DFT results

With rev-vdW-DF2, we obtain for α-LiMgP a volume per atom of 18.0 Å³ per atom.

With PBEsol, we obtain for a neutral H interstitial in HfSiC2 (R3m) (28-atom cell, from the pure elements) a ΔEf of 0.58 eV.

Calculations on Sc3InGa2N6 (C2/m) with PET-OMAD-S (machine-learned potential) yield a bulk modulus B of 192 GPa.

With SevenNet-l3i5 (machine-learned potential), we obtain for ZrPbO₄ (I4₁/amd, No. 141) a volume per atom of 14.1 Å³ per atom.

Calculations on the (110) surface of Cd3SSe2 (Cmc21) (8.5 Å film) with MACE-MPA-0+D3(BJ) (machine-learned potential) yield a γ_surf of 0.43 J m⁻².

Calculations on BeCl2 (C2/c) with r2SCAN+D3(BJ) (remark: doubtful) yield a b of 9.704 angstrom and a cell parameter along the c axis of 5.157 angstrom.

With PBE+D3(BJ), we obtain for TiVS₄ (P-3m1, No. 164) (-2.4% biaxial strain in the (0001) plane) a density of states N(E) averaged over approximately EF ± 0.4 eV of 0.459 states/eV per atom.

With PBE, we obtain for the (110) face of zinc-blende indium phosphide (F-43m, No. 216) (film 10.5 angstroms in thickness) an average nearest-neighbor distance ⟨dNN⟩ of 2.560 angstrom, a slab thickness d between the centres of the outermost atoms of 8.870 angstrom and a min. internuclear distance of 2.537 angstrom.

With AM05, we obtain for Mg2ZnS3 (Immm) a calculated widest DOS gap near the Fermi level EF of 1.336 eV and a calculated occupied-unoccupied gap of 1.336 eV.

With PBE+D3(BJ), we obtain for I on the Se site (I_Se) (site 2 of 3) in ordered In₀.₇₅Ga₀.₂₅Se₀.₇₅S₀.₂₅ (P3m1, No. 156) (1 out of 12) (remark: doubtful: the moment doesn't fit the electron count, so bands are partly filled on this k-mesh) a total magnetization of the cell of 0.556 μB and a maximum site-projected spin moment of 0.043 μB.

Calculations on mercurous sulfate (Hg₂SO₄) (P2/c, No. 13) with rev-vdW-DF2 yield an effective mass of electrons of 0.37 mₑ.

Calculations on a 2D sheet of boron nitride (BN) (P-6m2, No. 187) (N = 3 layers) with LDA yield a calculated band gap of 4.28 eV. Experimentally, BN (P-6m2) has an optical gap of 6.15 eV (nanostructure, 1 layer, 4 K, deep-UV reflectance contrast).

Calculations on In₂PO₅ (P-1, No. 2) with MACE-MPA-0 (machine-learned potential) yield a shear modulus (VRH average) of 44.95 GPa, an isotropic Young's modulus in the Voigt–Reuss–Hill (VRH) scheme of 115.1 GPa, a Poisson's ratio from the Hill-averaged bulk and shear moduli of 0.281, a vL (polycrystal) of 5.242 km s⁻¹, a transverse acoustic velocity vT in polycrystalline form of 2.895 km s⁻¹ and a θD from the mean sound velocity of 406.5 K.

With PBEsol, we obtain for Ga on the Si site (Ga_Si) (site 3 of 4) in ordered TiSi₀.₈₇₅Ge₀.₁₂₅ (C2/m, No. 12) (1 out of 14) a density of states N(E) averaged over approximately EF ± 0.4 eV of 0.607 states/eV per atom.

With LDA, we obtain for the (100) face of tin dioxide (SnO₂) (P4₂/nmc, No. 137) (film 14.4 angstroms in thickness) an ionisation energy of 6.97 eV. When SnO2 (P42/mnm) is measured, the ionisation energy is 7.9 eV (valence band maximum relative to vacuum).

Calculations on the (10-10) face of ordered CuGa₀.₅Al₀.₅O₂ (P-3m1, No. 164) (film 12.6 angstroms in thickness) with PBEsol yield a γ_surf of 0.89 J m⁻².